{"compound": "B2 MgY", "space_group": "Pm-3m, no. 221", "method": "GGA-PBEsol", "remark": "without LO-TO splitting", "highest Γ-point phonon frequency [cm⁻¹]": 228}
{"compound": "HfGeN2", "space_group": "P-6m2", "method": "r²SCAN", "remark": "without LO-TO splitting", "highest Γ-point phonon frequency [cm⁻¹]": 589}
{"compound": "rock-salt SrTe", "space_group": "Fm-3m", "method": "PET-OMAD-S (machine-learned potential)", "remark": "without LO-TO splitting", "highest Γ-point phonon frequency [cm⁻¹]": 119}
{"compound": "rhombohedral VNbCP", "space_group": "R3m, no. 160", "method": "GGA-PBEsol", "remark": "without LO-TO splitting", "highest Γ-point phonon frequency [cm⁻¹]": 646}
{"compound": "hcp scandium", "space_group": "P63/mmc, no. 194", "method": "PET-OMAD-S (machine-learned potential)", "remark": "without LO-TO splitting", "highest Γ-point phonon frequency [cm⁻¹]": 190, "measured": "highest zone-centre phonon = 230.5 cm⁻¹ (inelastic neutron scattering)"}
{"compound": "tetragonal Au2CuAl", "space_group": "I-4m2, no. 119", "method": "SevenNet-l3i5 (machine-learned potential)", "remark": "without LO-TO splitting", "highest Γ-point phonon frequency [cm⁻¹]": 173}
{"compound": "NaCl-type zirconium monophosphide", "method": "r²SCAN", "remark": "without LO-TO splitting", "highest Γ-point phonon frequency [cm⁻¹]": 313}
{"compound": "rhombohedral CuAl3", "space_group": "R-3m, no. 166", "method": "PET-OMAD-S (machine-learned potential)", "remark": "without LO-TO splitting", "highest Γ-point phonon frequency [cm⁻¹]": 322}
{"compound": "cubic Mg2SiS4", "space_group": "Fd-3m, no. 227", "method": "GGA-PBEsol", "remark": "without LO-TO splitting", "highest Γ-point phonon frequency [cm⁻¹]": 466}
{"compound": "B3 zinc(II) oxide", "method": "GGA-PBE", "remark": "without LO-TO splitting", "highest Γ-point phonon frequency [cm⁻¹]": 364, "measured": "ZnO (P63mc): highest zone-centre phonon = 551.7 cm⁻¹ (single crystal, 10 K, inelastic neutron scattering)"}
{"compound": "trigonal ScInGaN3", "space_group": "P3m1, no. 156", "method": "PET-OMat-S+D3(BJ) (machine-learned potential)", "remark": "without LO-TO splitting", "highest Γ-point phonon frequency [cm⁻¹]": 614}
{"compound": "cubic TiWMoNi", "space_group": "F-43m, no. 216", "method": "DFT-LDA", "remark": "without LO-TO splitting", "highest Γ-point phonon frequency [cm⁻¹]": 258}